Computed values

[r2SCAN meta-GGA] Co2Pt (Pnma, orthorhombic), (100) facet, 7.7 Å film: magnetic moment = 1.48 μB per atom
[optB88-vdW] MgInVCl6 (P312, trigonal): magnetic moment = 0.22 μB per atom
[DFT-LDA] Fe2Ir5Ni2 (C2/m) (remark: not the ground state): magnetic moment = 0.59 μB per atom
[HISS] LaGd3Cd12 (P-6m2, hexagonal): magnetic moment = 1.39 μB per atom
[optB88-vdW] Tl2ReCl2Br4 (C2/m, monoclinic), (001) facet, 5.9 Å film (remark: not the ground state): magnetic moment = 0.33 μB per atom
[DFT (PBEsol)] EuSe2 (Immm): magnetic moment = 2.00 μB per atom; vs lab value: EuSe2 (tetragonal, I4/mcm): saturation moment per atom = 2.333 μB (single crystal, in a saturating field, 2 K, isothermal magnetisation)
[r2SCAN meta-GGA] Mn3FePt4Ni5 (Cm, monoclinic) (remark: not the ground state): magnetic moment = 1.52 μB per atom
[optB88-vdW] Co3Pt4Cu (P4/mmm, tetragonal), (110) facet, 5.7 Å film: magnetic moment = 0.95 μB per atom
[r2SCAN meta-GGA] NiCu (C2/m, monoclinic), (001) facet, 17.0 Å film: magnetic moment = 0.23 μB per atom
[DFT (PBEsol)] FeNi4Al3 (Cmmm) (remark: not the ground state): magnetic moment = 0.37 μB per atom
[r2SCAN meta-GGA] UCoSn (P-62m, hexagonal) (remark: doubtful): magnetic moment = 0.70 μB per atom; vs lab value: saturation moment per atom = 0.4033 μB
[DFT (PBEsol)] FeTi2O5 (Cmcm, orthorhombic): magnetic moment = 0.50 μB per atom
[r2SCAN meta-GGA] Rh5Ni4 (I4/mmm, tetragonal), (101) facet, 9.9 Å film: magnetic moment = 0.92 μB per atom
[rVV10] CoNi2 (P-3m1, trigonal): magnetic moment = 0.96 μB per atom
[rVV10] VSnSSe3 (Pm, monoclinic): magnetic moment = 0.12 μB per atom
[DFT (PBEsol)] Cs2KMoBrCl5 (I4mm, tetragonal): magnetic moment = 0.30 μB per atom
[HSE06 hybrid DFT] Co2Pd2Ni5 (C2/m), (100) surface, 20.5 Å film: magnetic moment = 1.02 μB per atom
[HSE12s] V2Sn2S3Se5 (Cm, monoclinic), ultrathin sheet, 2 layers: magnetic moment = 0.22 μB per atom
[optPBE-vdW] brannerite UTi2O6, (110) facet, 13.7 Å film: magnetic moment = 0.22 μB per atom
[HISS] Fe3Pt2Ni (P4/mmm, tetragonal), (110) facet, 3.7 Å film: magnetic moment = 1.93 μB per atom
[DFT (PBEsol)] NaCeSe2 (R-3m): magnetic moment = 0.25 μB per atom
[DFT (PBEsol)] Cu3GeO4, slab model of the (010) surface, about 11 Å thick (on the ordered crystal's own axes), with S for the outermost O: magnetic moment = 0.05 μB per atom
[DFT-LDA] Ni3Pd2Ag3 (C2, monoclinic): magnetic moment = 0.20 μB per atom
[r2SCAN meta-GGA] CoNi4 (I4/m), (110) surface, 3.9 Å film: magnetic moment = 1.07 μB per atom
[DFT (PBEsol)] ScHfRuCo (P4mm, tetragonal), (110) facet, 4.5 Å film: magnetic moment = 0.00 μB per atom
[r2SCAN meta-GGA] BaMnFeP2 (I-4m2, tetragonal), (100) facet, 7.6 Å film: magnetic moment = 0.95 μB per atom
[DFT (PBEsol)] FeIrMnAl (F-43m, cubic): magnetic moment = 1.45 μB per atom
[DFT (PBEsol)] Fe3Co2 (P4/mmm, tetragonal), (110) facet, 7.9 Å film: magnetic moment = 2.28 μB per atom
[DFT (PBEsol)] ZrCoC (P-62m, hexagonal), (10-10) facet, 10.3 Å film: magnetic moment = 0.11 μB per atom
[rMS-RPBEl] Ca2MnV2O8 (C2/m): magnetic moment = 0.38 μB per atom
[DFT (PBEsol)] Co2Ag (P-3m1, trigonal), (10-10) facet, 6.8 Å film: magnetic moment = 1.16 μB per atom
[r2SCAN meta-GGA] SrRuOsO6 (P312, trigonal): magnetic moment = 0.00 μB per atom